Simulation summary

With HSE03, we obtain for the (11-20) facet of ZrAuGa intermetallic (No. 186) (8.7 Å thick film) (remark: doubtful: it includes the strain energy of another functional's geometry) a surface formation energy of 1.87 J m-2. With B3PW91, we obtain for P substituting for As in Ca4AsS2Cl (I4/mmm) (1 in 4) a computed max. energy gap near EF of 2.648 eV and a computed HOMO-LUMO energy gap ΔEHL of 2.648 eV. Calculations on Ti5CrC2N4 (No. 1) with PBEsol yield an electronic density of states near the Fermi level (within about 0.4 eV) of 0.401 states/eV per atom, a spin polarization around the Fermi energy of 3.98 % and a highest spin moment of any atom of 1.519 μB. With HSE06, we obtain for Ta_Zr (next to 3 S and 3 Se) in a sheet of Zr2TiS3Se3 (substitution level 1/6) a computed max. energy gap near EF of 0.544 eV, a computed HOMO-LUMO energy gap ΔEHL of 0.000 eV, a total spin moment per cell of 1 μB and a highest spin moment of any atom of 0.255 μB. Calculations on the (110) facet of Hf5Fe4Ga intermetallic (No. 123) (8.8 Å thick film) with r2SCAN (remark: doubtful) yield a work function φ of 4.42 eV. Calculations on a sheet of WMo2S6 (Cm) (1 layer) with HSE12+SOC yield an EA of 4.19 eV. Calculations on hcp In with r2SCAN yield a volume of 26.4 A^3/atom. In the lab, In (I4/mmm) shows a volume of 25.49 Å³/atom (diffraction). Calculations on Sc_Nb in WC-type NbN (substitution level 1/18) with OFR2 (remark: doubtful: it includes the strain energy of another functional's geometry) yield a substitutional energy of 0.03 eV. With PET-OMat-S+D3(BJ) (machine-learned potential), we obtain for Ag3TaSSe3 (No. 160) an enthalpy of formation of -0.34 eV per atom. With MACE-MPA-0 (machine-learned potential), we obtain for TiPd8 intermetallic (No. 139) a shear modulus (VRH average) of 58.08 GPa, an aggregate Young's modulus Y (VRH) of 155.8 GPa, a C11 of 255.9 GPa, a C12 of 91.53 GPa, a C13 of 144.0 GPa and a C33 of 200.2 GPa. With PBEsol, we obtain for PdNiGe (palladium nickel germanide) (No. 157) an electronic density of states near the Fermi level (within about 0.4 eV) of 0.312 states/eV per atom. With r²SCAN+SOC, we obtain for the (11-20) facet of La2Sc3 intermetallic (No. 166) (5.1 Å thick film) a computed bandgap of 0.00 eV.